First-principles data

r2SCANh gives BaHgSe2 (Pca21) a calculated E_g (direct) of 3.00 eV, a theoretical density of 6.34 g/cm³ and an energy relative to competing phases of 29 meV per atom. Measurements on BaHgSe2 (Pmc21) find a band gap of 1.56 eV (optical diffuse reflectance spectroscopy).
HSE06 predicts that GaAl₃O₆ (Cm, No. 8) has a calculated E_g (direct) of 5.86 eV and a calculated electronic band gap E_g with SOC included of 5.69 eV. In the lab, GaAl3O6 (alloy, R-3c) shows a band gap of 7.88 eV (film, XPS energy-loss onset).
HSE06 gives Be₃Al₄As₄Te₃ (P6₃, No. 173) a calculated E_g (direct) of 2.79 eV, a calculated electronic band gap E_g with SOC included of 2.33 eV, a theoretical density of 4.27 g/cm³ and an energy relative to competing phases of 22 meV per atom.
HSE06 predicts that Ba₃Al₃As₅ (R-3c, No. 167) has a calculated E_g (direct) of 1.99 eV and a calculated electronic band gap E_g with SOC included of 1.94 eV.
HSE06 gives CaSi₂O₅ (P-1, No. 2) a calculated E_g (direct) of 7.18 eV.
HSE06 gives calcium-ferrite-type CaGa2O4 (Pnma) a calculated E_g (direct) of 5.13 eV and a calculated electronic band gap E_g with SOC included of 5.04 eV.
HSE06 gives Ca₈Ga₁₂O₂₅(O₂) (Cmm2, No. 35) a calculated E_g (direct) of 4.21 eV, a calculated electronic band gap E_g with SOC included of 4.21 eV, a theoretical density of 3.54 g/cm³ and an energy relative to competing phases of 32 meV per atom.
HSE06 predicts that CuNbO3 (R3c) has a calculated E_g (direct) of 1.84 eV. As measured, CuNbO3 (C2/m) has a smallest direct gap of 2.09 eV (powder, diffuse reflectance).
HSE06 gives WMoTeSe₃ (P3m1, No. 156) a calculated E_g (direct) of 1.19 eV, a calculated electronic band gap E_g with SOC included of 0.87 eV and an energy relative to competing phases of 46 meV per atom.
HSEsol predicts that Li₂CdGeO₄ (Pmn2₁, No. 31) has a calculated E_g (direct) of 4.37 eV, a theoretical density of 4.80 g/cm³ and an energy relative to competing phases of -19 meV per atom.
HSE06 predicts that boron monophosphide (BP) (P6₃mc, No. 186) has a calculated E_g (direct) of 4.01 eV. When BP (F-43m) is measured, the smallest direct gap is 4.25 eV (film, photo- and electroreflectance).
HSE06 predicts that protonated trititanate (Ti₃O₅(OH)₂) (Cm, No. 8) has a calculated E_g (direct) of 4.72 eV, a theoretical density of 3.15 g/cm³ and an energy relative to competing phases of 42 meV per atom. In the lab, Ti3O5(OH)2 (layered trititanate, C2/m) shows a band gap of 3.65 eV (nanostructure, UV-vis diffuse reflectance).
r2SCAN+rVV10 predicts that GeSe2 (P42/nmc) has a calculated E_g (direct) of 0.83 eV. In the lab, GeSe2 (P21/c) shows a band gap of 2.5 eV (crystalline).
HSE06 predicts that CuPt-ordered In₂AsP (R3m, No. 160) has a calculated E_g (direct) of 0.77 eV and a calculated electronic band gap E_g with SOC included of 0.67 eV.
HSE06 predicts that barium bismuth titanate (BaBi₄Ti₄O₁₅) (Cmc2₁, No. 36) has a calculated E_g (direct) of 4.11 eV. When it is measured, the optical gap is 3.2 eV (orthorhombic Aurivillius, direct, UV-vis absorption).
HSE06 gives ScGaHfSe₄ (P2₁/m, No. 11) a calculated E_g (direct) of 0.64 eV and a calculated electronic band gap E_g with SOC included of 0.61 eV.
HSE06 gives strontium metatantalate (SrTa₂O₆) (Aea2, No. 41) a calculated E_g (direct) of 6.02 eV, a theoretical density of 7.48 g/cm³ and an energy relative to competing phases of 44 meV per atom. Measurements on SrTa2O6 (orthorhombic, Pnma) find a band gap of 4.4 eV.
HSE06 predicts that Ca₄SiN₄ (P-1, No. 2) has a calculated E_g (direct) of 2.77 eV.
HSE06 predicts that orthorhombic beryllium silicon nitride has a calculated E_g (direct) of 6.66 eV.
HSE06 predicts that Ba2Sc2O5 (Pc) has a calculated E_g (direct) of 3.07 eV and a calculated electronic band gap E_g with SOC included of 3.07 eV.
r2SCAN+U+rVV10 predicts that Li₂NiO₂ (R-3m, No. 166) has a calculated E_g (direct) of 3.79 eV.
HSE06 gives La₄Si₂AsO₈Cl (P2₁/m, No. 11) a calculated E_g (direct) of 3.20 eV and a calculated electronic band gap E_g with SOC included of 3.16 eV.
r2SCAN gives Sn₄Se₃S₅ (R3m, No. 160) a calculated E_g (direct) of 0.99 eV. In the lab, SnS1.25Se0.75 (alloy, P-3m1) shows an optical gap of 1.71 eV (300 K, piezoreflectance).
HSE06 gives alpha-YPS a calculated E_g (direct) of 6.73 eV.